Calculated properties

* CoNi2InSb (P-6m2, no. 187): GGA-PBEsol calculated VBM–CBM gap 0.0 eV
* CoPdNi (C2/m, no. 12): PET-OMat-S (machine-learned potential) GH 77.16 GPa, VRH-averaged elastic modulus E 202.2 GPa, Poisson's ratio νH in the Hill approximation 0.310, longitudinal acoustic velocity (polycrystalline average) 5.306 km/s, speed of sound (shear waves, polycrystal) 2.784 km/s, Debye temperature from elastic constants 399.9 K
* La6Ge3I5 (P-1, no. 2): GGA-PBEsol near-Fermi-level density of states (DOS, window half-width ≈ 0.4 eV) 0.272 states/eV per atom
* alpha-PbO2-type germanium(IV) oxide, boron-on-germanium substitution (BGe), 1 in every 8 substituted: HISS (remark: doubtful) calculated widest gap in the density of states around EF 2.905 eV; vs measured: undoped GeO2 (rutile, P42/mnm): band gap 4.68 eV (10 K, optical absorption)
* lutetium orthotantalate (P2/c, no. 13), phosphorus-on-oxygen substitution (PO) (4-fold site), 1 in every 16 substituted: MACE-MPA-0 (machine-learned potential) energy of substitution 7.3 eV
* Ca8AuBi5 (I-4, no. 82), neutral bismuth-on-calcium antisite defect (BiCa) (site 2 of 2), 28-atom host supercell, chemical potentials taken from the elemental phases: HSE (remark: doubtful: it includes the strain energy of another functional's geometry) formation energy E_f 2.2 eV
* Hf2Zn3Ga (Pmm2, no. 25), neutral zinc vacancy defect (VZn) (next to 1 Ga and 2 Zn), 36-atom supercell: r²SCAN near-Fermi-level density of states (DOS, window half-width ≈ 0.4 eV) 0.436 states/eV per atom
* MgTiNi4 (F-43m, no. 216), copper-on-nickel substitution (CuNi), 1 in every 16 substituted: PET-OMat-S (machine-learned potential) energy of substitution 0.4 eV
* ScRu2Ge2 (I4/mmm): r²SCAN ΔEf -0.6 eV atom⁻¹
* BiAlF6 (R-3, no. 148), tin-on-bismuth substitution (SnBi), 1 in every 4 substituted: GGA-PBEsol calculated widest gap in the density of states around EF 2.539 eV, calculated energy of the lowest unoccupied state relative to the highest occupied state 0.319 eV
* BaMg2AuZn (I4mm, no. 107), neutral magnesium vacancy defect (VMg), 25-atom supercell: GGA-PBEsol near-Fermi-level density of states (DOS, window half-width ≈ 0.4 eV) 0.629 states/eV per atom
* Ca6O5F (C2/m): GGA-PBEsol bulk modulus K 100 GPa
* KNa2AsI6 (R3, no. 146), neutral potassium-on-sodium antisite defect (KNa) (site 2 of 2), 40-atom supercell: r²SCAN average outward movement of the atoms coordinating the defect site 0.159 Å, maximum displacement of a host atom from its unrelaxed position 0.318 Å
* Lu6Al2N (Fm-3m, no. 225): GGA-PBEsol calculated VBM–CBM gap 0.0 eV
* Co5Ge3 (P63/mcm, no. 193), (10-11) surface plane, slab thickness = 5.6 Å: r²SCAN average distance from each atom to its closest neighbor 2.374 Å, slab thickness between the outermost nuclei 4.739 Å, minimum nearest-neighbour distance 2.305 Å
* IrPt3 (P4/nmm, no. 129), (100) surface plane, slab thickness = 5.5 Å: HSEsol (remark: doubtful) near-Fermi-level density of states (DOS, window half-width ≈ 0.2 eV) 0.946 states/eV per atom